PBE predicts that pre-perovskite PbTiO3 [No. 87] has a cell parameter a of 12.68 Å, a lattice constant c of 3.798 Å, a ρ_calc of 6.592 g/cm3, an average nearest-neighbour interatomic distance of 1.931 Å, a d_min(O–first shell) of 1.782 Å and a maximum distance from O to its first-shell neighbors of 1.965 Å. In the lab, it shows a = 12.385, c = 3.82 Å (293 K, synchrotron powder diffraction). In the lab, PbTiO3 (P4mm) shows a density of 7.72 g/cm³ (ceramic).
r²SCAN predicts that GaAl4P5 [No. 44] has a cell parameter a of 3.872 Å, a b lattice parameter of 19.35 Å, a lattice constant c of 5.472 Å, a ρ_calc of 2.693 g/cm3, an average nearest-neighbour interatomic distance of 2.369 Å and a d_min(Ga–first shell) of 2.368 Å.
PBE predicts that B3 AlSb has a cell parameter a of 6.218 Å, a ρ_calc of 4.109 g/cm3, an average nearest-neighbour interatomic distance of 2.693 Å, a d_min(Sb–first shell) of 2.693 Å and a maximum distance from Sb to its first-shell neighbors of 2.693 Å. In experiments on it, a = 6.136 Å (sphalerite, 298 K) and the density is 4.26 g/cm³ (cubic, 298 K).
PBE+D3(BJ) predicts that WCrAs2Cl2 [P-6m2] has a cell parameter a of 2.974 Å, a lattice constant c of 13.38 Å, a ρ_calc of 7.397 g/cm3 and an average nearest-neighbour interatomic distance of 2.505 Å.
PBE+D3(BJ) gives ReSTe [No. 187] (under 2 GPa pressure) a cell parameter a of 3.281 Å, a lattice constant c of 12.49 Å, a ρ_calc of 9.863 g/cm3, an average nearest-neighbour interatomic distance of 2.549 Å, a d_min(Re–first shell) of 2.391 Å and a maximum distance from Re to its first-shell neighbors of 2.706 Å.
PBE gives Sr2TiRuO6 [No. 123] a cell parameter a of 5.614 Å, a lattice constant c of 3.889 Å, a ρ_calc of 5.693 g/cm3 and an average nearest-neighbour interatomic distance of 2.120 Å.
rev-vdW-DF2 gives BiRuO3 [No. 99] (under 20 GPa pressure) a cell parameter a of 3.903 Å, a lattice constant c of 3.788 Å, a ρ_calc of 10.30 g/cm3, an average nearest-neighbour interatomic distance of 2.026 Å, a d_min(Ru–first shell) of 1.893 Å and a maximum distance from Ru to its first-shell neighbors of 1.980 Å.
PBE+U predicts that V2Fe2O3F9 [No. 1] has a cell parameter a of 5.333 Å, a b lattice parameter of 5.351 Å and a lattice constant c of 9.478 Å.